How well do first-principles methods describe Cs2PuBr6 (Fm-3m)?

Formation energy. Calculations give -1.885 eV/atom with r2SCAN+rVV10 and -1.897 eV/atom with r2SCAN+U. Measurements give -1697.4 kJ/mol, or -1.9547 eV/atom (formation enthalpy, single crystal, 298.15 K) and -1698 kJ/mol, or -1.955 eV/atom (formation enthalpy, 298.15 K, selected value of the NEA critical review).